{"formula": "CuMgBa", "sg": "P4/nmm, No. 129", "xc": "DFT-HSE06", "density of states within about 0.4 eV of the Fermi energy [states/eV per atom]": 0.655}
{"formula": "K₃RbS₂", "sg": "P4̄m2, No. 115", "xc": "GAM", "calculated bandgap [eV]": 2.0}
{"formula": "silicon diselenide (SiSe₂)", "sg": "Ibam, No. 72", "case": "at 6 GPa", "xc": "rVV10", "remark": "without LO-TO splitting", "top zone-centre optical mode [cm⁻¹]": 484, "observed": "SiSe2 (bulk chain structure of edge-sharing tetrahedra, Ibam) at ambient pressure: highest zone-centre phonon = 515 cm⁻¹ (Raman)"}
{"formula": "Co₂Sc₃Mg", "sg": "P4/mmm, No. 123", "xc": "PBEsol+SOC", "density of states within about 0.4 eV of the Fermi energy [states/eV per atom]": 0.682, "maximum site-projected spin moment [μB]": 0.631, "magnitude of the largest atomic orbital magnetic moment [μB]": 0.035}
{"formula": "PtLa₂Te", "sg": "R3̄m, No. 166", "xc": "HISS", "Debye temperature (elastic) [K]": 174.1}
{"formula": "Zr4Al", "sg": "I4/m", "xc": "DFT-PBEsol", "softest optical mode frequency at q = 0 (negative if unstable) [cm⁻¹]": 42.07}
{"formula": "zinc germanate (Zn₂GeO₄)", "sg": "Cmc2₁, No. 36", "xc": "MS1", "formation enthalpy [eV per atom]": -1.5}
{"formula": "TlRbS", "sg": "R3m, No. 160", "xc": "PBE0", "calculated Eg (direct) [eV]": 2.869}
{"formula": "RhIrHf₂", "sg": "Fm3̄m, No. 225", "case": "on the lattice of Y2IrRh", "xc": "DFT-r2SCAN", "calculated bandgap [eV]": 0.0}
{"formula": "GaPtNb", "sg": "F4̄3m, No. 216", "xc": "SCAN", "average volume per atom [Å³/atom]": 18}
{"formula": "Al₂GaIn₂P₅", "sg": "R3m, No. 160", "case": "at 1 GPa", "xc": "B1WC", "calculated bandgap [eV]": 2.0}
{"formula": "TaNb7", "sg": "P4/mmm", "case": "on the lattice of TaW7", "xc": "DFT-HSE06", "calculated bandgap [eV]": 0.0}